DFT results

rhombohedral CaReF<sub>6</sub> in R-3, #148 / SevenNet-0+D3(BJ) (machine-learned potential) (remark: without LO-TO splitting) / highest Γ-point phonon frequency: 623 cm⁻¹
rhombohedral In<sub>2</sub>Al<sub>3</sub>P<sub>2</sub>As<sub>3</sub> in R3m, #160 / LDA / E<sub>form</sub>: -0.4 eV per atom
NaBiF4 in I41/amd, No. 141 / GGA-PBEsol / bulk elastic modulus: 62 GPa
orthorhombic IrNiSi<sub>2</sub> in Pmc2<sub>1</sub>, #26 / MACE-MPA-0 (machine-learned potential) / lowest zone-centre optic mode frequency (negative when imaginary): 89.15 cm⁻¹
cubic IrRhZnGa in F-43m, #216 / r2SCAN+SOC / E<sub>form</sub>: -0.5 eV per atom
AlB2N3 in Imm2, -0.5% uniaxial strain along [010] / PET-OMAD-S (machine-learned potential) / κ<sub>l</sub>,avg (300 K): 136.0 W/(m·K) / lattice thermal conductivity (κ<sub>xx</sub> + κ<sub>yy</sub> + κ<sub>zz</sub>)/3 at 300 K with one isotope per element: 144.0 W/(m·K)
rhombohedral In<sub>2</sub>Ga<sub>2</sub>AlN<sub>5</sub> in R3m, #160 / LDA / E<sub>form</sub>: -0.7 eV per atom
TaN in P-62m / PET-OMat-S (machine-learned potential) / volume per atom: 12 Å³/atom [measured: volume = 11.34 Å³/atom (diffraction)]
cubic MgLu<sub>3</sub>O in Pm-3m, #221 / PBEsol+SOC / electronic density of states near the Fermi level (within about 0.4 eV): 0.664 states/eV per atom
Cu2In2SeSTe2 in C2, #5 / HSE / hole effective mass (harmonic mean over directions): 0.276 mₑ
hexagonal W<sub>2</sub>Ru<sub>3</sub>Al<sub>3</sub> in P-6m2, #187 / HSE / theoretical band gap E<sub>g</sub>: 0.0 eV
tetragonal Rb<sub>5</sub>AgO<sub>2</sub>Te in P4/mmm, #123 / r²SCAN / lowest zone-centre optic mode frequency (negative when imaginary): 45.23 cm⁻¹
tetragonal BaRh<sub>2</sub>Sb<sub>2</sub> in I4/mmm, #139 / HISS / bulk elastic modulus: 72 GPa
SrLaPd2Sb2 in P-3m1 / HSE12s / electronic density of states near the Fermi level (within about 0.2 eV): 0.253 states/eV per atom
Ti<sub>2</sub>InC MAX phase, under uniaxial strain of -1.5% in the [0001] direction / PET-OMat-S (machine-learned potential) / volume per atom: 15 Å³/atom
monoclinic Ag<sub>3</sub>SbTe<sub>4</sub> in C2/m, #12 / HSE / volume per atom: 27 Å³/atom